When Cl1 H1 La1 in R-3m is calculated with r²SCAN+rVV10, the formation energy from the elements is -1.69 eV per atom.
We ran our DFT code (r²SCAN) on lithium-doped Cu2O with a dopant concentration of 10^18 cm⁻³, annealed at 400 °C after growth at 600 °C, an anion share of 0 and a hydrogen partial pressure of 10^−1 bar (remark: hydrogen from H2 or its compound with the anion, whichever gives it the lower chemical potential) and found that its acceptor ionization energy is 0.145 eV and its log10 of the compensating charge concentration in cm⁻³ is 13.69.
When Ba1 Ir1 Th1 in Cmcm is calculated with r²SCAN+rVV10, the net magnetization is 0.00 μB per atom.
We ran our DFT code (PBEsol) on WSe2: monolayer WSe2 with 3 Si added and 2 Se removed, structure d7ee4d and found that its E − E_start is -0.53 eV.
When a 4H-SiC crystal grown in hydrogen (10^−1 bar, 1400 °C, anion share 0.5) with Al incorporated at 10^20.2 cm⁻³ and then heat-treated at 1200 °C is calculated with VASP (PBEsol) (remark: hydrogen from H2 or its compound with the anion, whichever gives it the lower chemical potential), the log10 of the hole concentration in cm⁻³ is 19.77, the log10 of the compensating charge concentration in cm⁻³ is 16.81, the base-10 logarithm of the equilibrium solubility in cm⁻³ is 19.73 and the supersaturation expressed as a chemical potential difference is 0.324 eV.
We ran r²SCAN on Cs2 In1 Li3 S4 in Ibam and found that its formation energy from the elements is -1.41 eV per atom.
We ran r²SCAN+rVV10, against HSE06's band edges on a H interstitial (H_i) in K1 Sb1 Zn1 in P63/mmc and found that its donor transition level below the conduction band minimum is 1.20 eV, its H_i acceptor level above the VBM is 0.21 eV and its deepest defect transition level, from the nearer of the VBM and CBM is 0.21 eV.
We ran r²SCAN+rVV10 on a (001)-oriented surface of tin disulfide in P42/nmc and found that its E_vac − E_VBM (semilocal DFT) is 6.36 eV and its CBM depth below vacuum (semi-local functional) is 4.93 eV. Measurements on SnS2 (2H polytype, hexagonal layered, P-3m1) find an ionisation energy of 6.44 eV (single crystal, (001) face, 300 K, XPS valence band and secondary electron cut-off) and an electron affinity of 4.16 eV (single crystal, (001) face, 300 K, IPES and XPS secondary electron cut-off).
We ran r²SCAN on Ho2NiBi2 in P-4m2 (remark: 4f levels left out) and found that its calculated bandgap energy is 0.00 eV.
When Ge1 Te1 Th1 in I4/mmm is calculated with r²SCAN+rVV10, the mass density is 8.83 g/cm³, the cohesive energy E_c is 5.48 eV per atom and the density of states at the Fermi energy is 0.197 per eV per atom. Experiment gives Ge1 Te1 Th1 (tetragonal) a density of 8.97 g/cm³ (powder, X-ray density).
When germanium grown at 900 °C under a hydrogen partial pressure of 10^−6 bar with boron and tin concentrations of 10^19.92 and 10^20 cm⁻³ respectively is calculated with VASP (PBEsol) (remark: in holes, at the solubility limit), the base-10 logarithm of the doping limit per cm³ is 19.73.
When SiO2: α-quartz with 1 O and 1 H added, in charge state +1, structure 42fbfe is calculated with r²SCAN, the E − E_start is -0.12 eV.
When Hf1 K2 O6 Te1 in Fm-3m is calculated with r²SCAN+rVV10, the mass density is 6.26 g/cm³, the signed distance to the hull of all other phases (positive above) is -76 meV atom⁻¹ and the cohesive energy E_c is 5.17 eV per atom.
When a (013)-oriented surface of Ru2 Si1 in Pnma is calculated with learned potential, on a structure that it relaxed and DFT didn't, the MLIP adsorption energy E_ads of N at the MLIP-relaxed geometry is -0.74 eV, the MLIP adsorption energy E_ads of O at the MLIP-relaxed geometry is -0.30 eV and the difference in adsorption energies E_ad(N) − E_ad(O) predicted by an ML potential on its own relaxed structures is -0.44 eV.
We ran r²SCAN on a (0001)-oriented surface of copper(II) selenide in P-3m1 and found that its workfunction is 5.64 eV.
When HfN on nitride planes Al·Al·Al·Al·Al·Al·Al·Al·Al·Al·Al·Ga on GaN at −1% strain, In in channel plane 3 is calculated with our DFT code (LDA) (remark: planes in order from the GaN), the two-dimensional carrier density n_2D is 43.4 10¹²/cm², the mean barrier height ⟨Φ_B⟩ is 1.49 eV, the buckling height of the least buckled nitride plane is 0.55 Å, the 2DEG depth z_2DEG is 5.38 Å and the subband spacing is 1.13 eV.
When a (100)-oriented surface of face-centered cubic actinium is calculated with r²SCAN, the E_surf is 0.63 J/m^2.
When cadmium aluminum selenide in I-42m is calculated with r²SCAN+rVV10, the formation energy from the elements is -0.94 eV per atom.
We ran our DFT code (PBE, 216 sites) and PyCCE on NV⁻ in diamond with side Si+Si+Si at (+0.8, +0.8, 0)% strain, 0.7% ¹³C and 10% ²⁹Si and found that its average number of nuclear-spin memories per center is 0.480, its T2* (Ramsey) is 2.61 µs and its spin–spin relaxation time T_2 (Hahn echo) is 1.41 ms.
When 10^20.4 cm⁻³ B-doped Si after growth at 1200 °C in 10^−4 bar of hydrogen followed by an anneal at 600 °C is calculated with our DFT code (r²SCAN) (remark: an upper limit), the log10 of the compensating charge concentration in cm⁻³ is 12.
We ran r²SCAN on a (110)-oriented surface of La2 Mg1 Ni2 in P4/mbm (spin polarization neglected) and found that its E_surf is 0.99 J/m^2.
We ran r²SCAN+rVV10 on 1T-tantalum carbosulfide and found that its formation energy from the elements is -1.08 eV per atom.
We ran r²SCAN+rVV10 on Ba4 Ge4 H1 in P21/m and found that its mass density is 5.27 g/cm³, its signed distance to the hull of all other phases (positive above) is 11 meV atom⁻¹, its cohesive energy E_c is 3.76 eV per atom and its density of states at the Fermi energy is 0.26 per eV per atom.
When TiS in P-6m2 is calculated with r²SCAN, the cell volume per atom is 14.8 Å³ per atom. In experiments on TiS (R-3m), the volume is 14.86 Å³/atom (diffraction).